First-principles data

Within HSE06 hybrid DFT, cubic ScCo₂Sn (space group Fm-3m) ((001) biaxial strain, ε∥ = +3%, ε⊥ = 0) (remark: doubtful) is found to have an energy relative to the unstrained cell of 18.84 meV/atom and a mean in-plane stress, positive in tension of 5.734 GPa.

Within HSE06 hybrid DFT, tetragonal SrRhGa (space group P4/nmm) is found to have a formation energy of -0.76 eV per atom.

Within HSE06+D3(BJ), tetragonal AgH₄WNS₄ (space group I-4) is found to have a calculated band gap of 2.47 eV.

monoclinic CaClI (space group C2/m) was studied in r2SCAN+D3(BJ) (remark: doubtful), where its hole mass (harmonic mean over directions) equals 1.270 m_e.

Sc3AlN4 (space group Cmmm) was studied in DFT (PBEsol), where its bulk modulus equals 220 GPa.

Within SevenNet-0 (machine-learned potential), cubic Mn₃Pb (space group Pm-3m) (remark: not the ground state) is found to have a formation energy of 0.42 eV per atom.

GeIBr2 (space group C2/m) (at 4 GPa) was studied in rVV10 (remark: without LO-TO splitting), where its highest zone-center phonon equals 307 cm⁻¹.

tetragonal MgVPd₂ (space group P4/mmm) was studied in DFT (PBEsol), where its density of states within about 0.2 eV of the Fermi level equals 0.729 states/eV per atom, its shear modulus (Hill average) equals 74.76 GPa, its Young's modulus (Hill average) equals 191.9 GPa, its elastic constant C11 equals 275.5 GPa, its elastic constant C12 equals 55.14 GPa and its elastic constant C13 equals 114.9 GPa.

Within DFT (PBEsol), hexagonal LaGaAl (space group P6₃/mmc) is found to have a bulk modulus of 70 GPa.

tetragonal Zr₂NbTe₂ (space group I4/mmm) was studied in r2SCAN+D3(BJ), where its elastic constant C33 equals 55.18 GPa, its elastic constant C44 equals 23.88 GPa and its Poisson's ratio (Hill average) equals 0.227.

Within HSE06 hybrid DFT, monoclinic SnPb₄S₂Te₃ (space group Cm) is found to have a calculated band gap of 0.66 eV.

Within r2SCAN+SOC, monoclinic Cd₃PCl₃ (space group Pm) is found to have a volume of 30.1 Å³ per atom. As measured, Cd3PCl3 (P-3m1) has a volume of 25.71 Å³/atom (diffraction).

Y2AgAuTe (space group P-6m2) was studied in DFT (PBEsol), where its lowest optical phonon at the zone centre (negative if imaginary) equals 43.58 cm⁻¹.

Co2GaGe (space group Fm-3m) (+3% biaxial strain in the (001) plane) was studied in PBEsol+DMFT, where its calculated band gap equals 0.00 eV.

hexagonal HfZrPtN (space group P-6m2) was studied in MACE-MPA-0 (machine-learned potential), where its formation energy equals -1.27 eV per atom.

La4Ni3O8 (space group I4/mmm) was studied in DFT-LDA, where its calculated band gap equals 0.00 eV.